DFT results

With r2SCAN, we obtain for Cs4GeSi3 in P-43n an atomic volume of 39.7 Å³/atom.
Calculations on Lu₁₂VMo₄ReFe₁₈ in P-3m1 with r2SCAN yield an atomic volume of 16.4 Å³/atom.
With r2SCAN, we obtain for Ti₄Mo in Fmmm an atomic volume of 17.0 Å³/atom.
With r2SCAN, we obtain for ordered FeGa₁.₅Al₂.₅ in Cm an atomic volume of 14.9 Å³/atom.
With r2SCAN+rVV10, we obtain for Tl₅Te₂Cl in I4/mcm an atomic volume of 32.0 Å³/atom.
Calculations on MnFe₂Pd in P4mm with r2SCAN yield an atomic volume of 13.4 Å³/atom.
Calculations on Sc₂ZrTaN₅ in C2/m (NSP calculation) with r2SCAN yield an atomic volume of 12.5 Å³/atom.
With r2SCAN, we obtain for Nb₂Fe in Cmmm an atomic volume of 16.0 Å³/atom.
With r2SCAN, we obtain for MgSi5 in P31m an atomic volume of 19.9 Å³/atom.
With r2SCAN, we obtain for Tl₂W₂O₇ in P2₁/c an atomic volume of 15.4 Å³/atom.
Calculations on Mn₉Ga₄Al₃ in P4/mmm with r2SCAN yield an atomic volume of 14.0 Å³/atom.
With r2SCAN+rVV10, we obtain for 1T-NbTe₂ (NSP calculation) an atomic volume of 27.1 Å³/atom. As measured, NbTe2 (C2/m) has a volume of 26.20 Å³/atom (diffraction).
With r2SCAN+rVV10, we obtain for ZnScInSe4 in C2/c an atomic volume of 25.8 Å³/atom.
With PBEsol, we obtain for TaN in P-6m2 an atomic volume of 10.6 Å³/atom. In experiments on TaN (P6/mmm), the volume is 11.28 Å³/atom (diffraction).
Calculations on CoAlCrBSe₆ in R3 with r2SCAN yield an atomic volume of 19.0 Å³/atom.
With r2SCAN+U, we obtain for Cu₇Co₁₇O₃₂ in P-4m2 an atomic volume of 9.2 Å³/atom.